Computed values

According to GW (G0W0@r2SCAN), an atomically thin sheet of zirconium tin selenide (ZrSnSe4) [#36] (1-layer) has a calculated min. direct gap of 2.127 eV.
As measured, bulk LiInI4O12 (P-1) has a band gap of 4.27 eV (optical diffuse reflectance). At the HSE06+D3 level, an atomically thin sheet of LiInI4O12 [#2] (2-layer) shows a calculated Eg of 4.7 eV.